Calculated properties

When La2CeO5 (space group R-3m, no. 166) is calculated with r²SCAN, the density is 6.76 g/cm³, the energy above competing phases is 10 meV/atom and the cohesive energy is 6.94 eV/atom.
When the (001) surface plane of HfGeTe (space group P4/nmm, no. 129) is calculated with r²SCAN+rVV10, the surface energy is 0.22 J/m².
We ran DD-RSH-CAM with spin-orbit coupling on indium(I) chloride (space group Cmcm, no. 63) and found that its computed excess of the least direct gap over the band gap by DD-RSH-CAM is 0.13 eV.
When tantalum-doped WSe2 containing 20 mol% WS2, with a dopant concentration of 10^20.61 cm⁻³, grown at 900 °C and anion share 0.8 is calculated with VASP (PBEsol with hybrid band edges), the log10 of the holes per cm³ is 20.61, the acceptor level is 0.167 eV and the supersaturation is 0.0842 eV.
We ran HSE06+D3 on chalcopyrite AgGaS2 (space group I-42d) and found that its volume is 20.9 Å³ per atom. When it is measured, the volume is 21.15 Å³/atom (diffraction).
We ran r²SCAN+rVV10 on LaErCl6 (space group P-3, no. 147) and found that its density is 4.38 g/cm³ and its energy above competing phases is 20 meV/atom.
We ran PBE on CsPt2Ge2 (space group Fmmm, no. 69) and found that its volume is 27.3 Å³ per atom.
We ran r²SCAN on RaNi12B6 (space group R-3m, no. 166) and found that its net magnetic moment is 0.00 μB per atom.
When the (112) surface plane of copper(I) vanadate (space group I-42m, no. 121) is calculated with r²SCAN+rVV10, the surface energy is 0.63 J/m².
We ran r²SCAN+rVV10 on YScS3 (space group Pnma, no. 62) and found that its volume is 21.1 Å³ per atom.
When the (331) surface plane of face-centered cubic thorium is calculated with PBE, the surface energy is 1.21 J/m².
When alpha-gold monoselenide (space group C2/m, no. 12) is calculated with r²SCAN+rVV10, the exfoliation energy is 25.2 meV/Å² and the exfoliation energy without the dispersion term is 6.5 meV/Å².
When Th2Ni7RhP (space group Amm2, no. 38) is calculated with r²SCAN, the formation energy is -0.61 eV per atom.
When CdZnSe2 (space group P-4m2, no. 115) is calculated with r²SCAN+rVV10, the volume is 23.7 Å³ per atom.
We ran PBE on La2Si (space group I4/mcm, no. 140) and found that its volume is 30.0 Å³ per atom.
When Hf2TiSe2S4 (space group R-3m) is calculated with r²SCAN, the formation energy is -1.63 eV per atom.
We ran r²SCAN on NaLiMoO4 (space group Cmcm, no. 63) and found that its volume is 13.4 Å³ per atom.
We ran r²SCAN+rVV10 on the (110) surface plane of Sr2ZnN2 (space group I4/mmm, no. 139) and found that its ionisation energy by the slab's functional is 3.31 eV and its electron affinity by the slab's functional is 2.20 eV.
We ran PBE on Pa3U (space group Pm-3m, no. 221) and found that its formation energy is 0.10 eV per atom.
We ran r²SCAN+rVV10 on the (10-12) surface plane of Ba3(BO3)P (space group P6_3/mmc, no. 194) and found that its surface energy is 0.79 J/m².
We ran PBE against the same structure on Te2I (space group P4/nmm) (compare: structure) and found that its energy in PBE above the lower structure in its try's report is 63 meV per atom.
We ran r²SCAN on Ca3Y3Pd7 (space group R3, no. 146) and found that its density is 6.61 g/cm³, its energy above competing phases is 41 meV/atom, its cohesive energy is 4.41 eV/atom and its states at Fermi level is 0.28 per eV per atom.
When AlB2-type titanium diboride (space group P6/mmm, no. 191) is calculated with r²SCAN, the density is 4.52 g/cm³ and the states at Fermi level is 0.12 per eV per atom. As measured, it has a density of 4.5 g/cm³ (pore-free).
We ran PBE on CsLi2Pt3 (space group P6/mmm, no. 191) and found that its volume is 19.2 Å³ per atom.
When a neutral N vacancy in Ta2N3 (space group P-4m2, no. 115) (N-rich regime) is calculated with LDA, the formation energy is 2.55 eV.
When Sr3Sn2O7 (space group I4/mmm, no. 139) is calculated with r²SCAN, the volume is 14.2 Å³ per atom. Experimentally, Sr3Sn2O7 (Cmcm) has a volume of 14.12 Å³/atom (diffraction).
We ran r²SCAN+rVV10 on TlBiO2(NO3)2 (space group P2221) and found that its density is 6.66 g/cm³, its energy above competing phases is 25 meV/atom and its cohesive energy is 3.76 eV/atom.
We ran HSE06+D3 on CdAl2PoTe3 (space group P3m1, no. 156) and found that its volume is 30.7 Å³ per atom.
When the (111) surface plane of Hf2ReCu (space group Fm-3m, no. 225) (another cut of the same face) is calculated with r²SCAN+rVV10, the surface energy is 2.44 J/m².
When ScOF (space group Pca21) is calculated with r²SCAN+rVV10, the formation energy is -4.12 eV per atom.
When Y2Fe (space group I4/mcm, no. 140) is calculated with PBE, the formation energy is 0.09 eV per atom.
When KBiCo2O6 (space group P312, no. 149) is calculated with r²SCAN, the mean surface energy of the equilibrium shape is 0.66 J/m², the share of the equilibrium shape on its main form of face is 43 % and the elongation of the equilibrium shape is 1.